Simulation summary

Within PBE0+D3(BJ), CsCaCl3 (Cmmm) (at a (110) biaxial strain of -1.5%, indices referred to the ordered structure's axes) is found to have a calculated maximum gap around the Fermi energy of 7.435 eV and a calculated energy gap between occupied and unoccupied states of 7.435 eV.
Measurements on In2Ga3N5 (alloy, P63mc) find a band gap of 2.05 eV (film, optical transmission). Within B3LYP, a neutral N vacancy (site 5 of 5) in In2Ga3N5 (R3m) (30-atom cell) is found to have a calculated maximum gap around the Fermi energy of 1.412 eV and a calculated energy gap between occupied and unoccupied states of 0.000 eV.
ZrGe3O8 (Pmmm) was studied in PBE0@PBE, where its calculated maximum gap around the Fermi energy equals 3.755 eV and its calculated energy gap between occupied and unoccupied states equals 3.755 eV.
When undoped ZrO2 (P21/c) is measured, the band gap is 5.5 eV. Within BLYP, neutral interstitial Li (Li_i) in baddeleyite (ZrO2) (simulation box of 24 atoms) is found to have a calculated maximum gap around the Fermi energy of 3.620 eV and a calculated energy gap between occupied and unoccupied states of 0.000 eV.
Within PBEsol, a Ta atom occupying a Th lattice site (Ta_Th) in zircon ThGeO4 (site fraction 1/6) is found to have a calculated maximum gap around the Fermi energy of 3.557 eV and a calculated energy gap between occupied and unoccupied states of 0.000 eV.
Within rev-vdW-DF2, Co substituting for Ni in TiNiSi (F-43m) (1 in 8) is found to have a calculated maximum gap around the Fermi energy of 0.824 eV and a calculated energy gap between occupied and unoccupied states of 0.000 eV.
K4NaCl5 (R-3m) was studied in r2SCAN, where its calculated maximum gap around the Fermi energy equals 5.614 eV and its calculated energy gap between occupied and unoccupied states equals 5.614 eV.
K2Pt4Se3S3 (Cm) was studied in B3LYP, where its calculated maximum gap around the Fermi energy equals 2.257 eV and its calculated energy gap between occupied and unoccupied states equals 2.257 eV.
Within PBE0, a neutral N vacancy (V_N) (site 5 of 6) in Ga5InN6 (P3m1) (simulation box of 48 atoms) is found to have a calculated maximum gap around the Fermi energy of 1.783 eV, a calculated energy gap between occupied and unoccupied states of 0.221 eV and a maximum site-projected spin moment of 0.108 μ_B.
As measured, undoped Ga2Se3 (β, Cc) has a band gap of 1.96 eV (300 K, indirect, electroabsorption). A Ge atom occupying a Ga lattice site (Ge_Ga) (site 1 of 2) in beta-Ga2Se3 (Cc) (Ge doping level: 8.33%) was studied in PBE0 (remark: doubtful), where its calculated maximum gap around the Fermi energy equals 1.191 eV.
Within HSE06@PBE, an In atom occupying a Ga lattice site (In_Ga) (site 2 of 3) in GaAlSb2 (Pm) (site fraction 1/6) is found to have a calculated maximum gap around the Fermi energy of 1.003 eV and a calculated energy gap between occupied and unoccupied states of 1.003 eV.
CuGaW2O8 (P2) was studied in r2SCAN, where its calculated maximum gap around the Fermi energy equals 0.691 eV and its calculated energy gap between occupied and unoccupied states equals 0.691 eV.